DFT results

formula	space group	case	functional	V/N [Å³ per atom]	measured
tetragonal ScMgRbN$_2$	P$\bar{4}$m2	-	MACE-MPA-0 (machine-learned potential)	20.6	-
TaTiSi2	Cmmm	-	PET-OMAD-S (machine-learned potential)	15.0	-
trigonal Al$_3$NP$_2$	P3m1	-	PET-MAD-S 1.6 (machine-learned potential)	16.9	-
Heusler Fe$_2$MnSi	-	-	DFT-PBEsol	10.5	volume 10.92 Å³/atom (diffraction)
alpha-Ta	-	+2.4% strain applied along the [110] axis	EAM (force field)	18.1	unstrained Ta (Im-3m): volume 18.06 Å³/atom (diffraction)
cubic ordered Si$_{0.625}$Ge$_{0.375}$	P$\bar{4}$3m	external pressure of 0.5 GPa	PBE+D2	20.5	-
InGaN2	P3m1	-	DFT-PBEsol	13.6	-
hexagonal Ca$_3$TiCBi$_2$	P$\bar{6}$m2	-	DFT (r2SCAN)	26.0	-